Computed values

With r2SCAN meta-GGA, we obtain for LiNi3B2 (#74) a density of 5.91 g/cm³, a cohesive energy of 4.95 eV/atom and a states at Fermi level of 0.44 per eV per atom.

With r2SCAN meta-GGA, we obtain for Ce2O2(CN2) (P-3m1) an energy of formation of -2.28 eV/atom.

Calculations on L12 TmTl3 with DFT (PBE) yield a volume of 26.9 Å³/atom. In the lab, it shows a volume of 25.22 Å³/atom (diffraction).

Calculations on Ba6O5(OH)2 (P1) with r2SCAN meta-GGA yield a volume of 18.5 Å³/atom.

With DD-r2SCANH with spin-orbit coupling, we obtain for lithium aluminum diselenide (#122) a calculated band gap of 4.61 eV. When LiAlSe2 (Pna21) is measured, the band gap is 3.6 eV (powder, optical band gap).

With HSEsol, we obtain for MgBeSiC2 (P2/m) an energy of formation of -0.15 eV/atom.

With r2SCAN meta-GGA, we obtain for Pt2SnSi2 (#194) an energy of formation of -0.57 eV/atom.

With r2SCAN fit to orders, mean field, we obtain for CoF3 (C2/c) (transition: Néel) a mean-field Néel temperature by the fit to orders of 616 K.

Calculations on Fe4Se3Br2 (#75) with r2SCAN+rVV10 yield an energy of formation of -0.40 eV/atom.

With DFT (PBE), we obtain for ScNbCo2Sb2 (#8) an energy of formation of -0.62 eV/atom.

Calculations on USbN (#129) with r2SCAN+rVV10 (remark: the magnetic order is undecided) yield a largest atomic moment of 1.57 μB, a magnetisation of 0.00 T, a size of the spin polarisation at Fermi level of 0.0 % and a lead of parallel spins over the best other order of -4 meV per magnetic atom.

Calculations on cubic germanium(II) telluride with PET-MAD, harmonic (on a structure that the potential relaxed and DFT didn't) yield a lowest optical phonon at Γ (negative if imaginary) by a learned potential of -101 cm⁻¹, a highest phonon at Γ without the LO shift by a learned potential of -101 cm⁻¹, a lowest phonon among the waves that double the cell (negative if imaginary) by a learned potential of -65 cm⁻¹, a most imaginary phonon (negative, or 0 if there is none) by a learned potential of -101 cm⁻¹ and a top of the phonon spectrum by a learned potential of 175 cm⁻¹. When GeTe (R3m) is measured, the highest zone-centre phonon is 123 cm⁻¹ (Raman).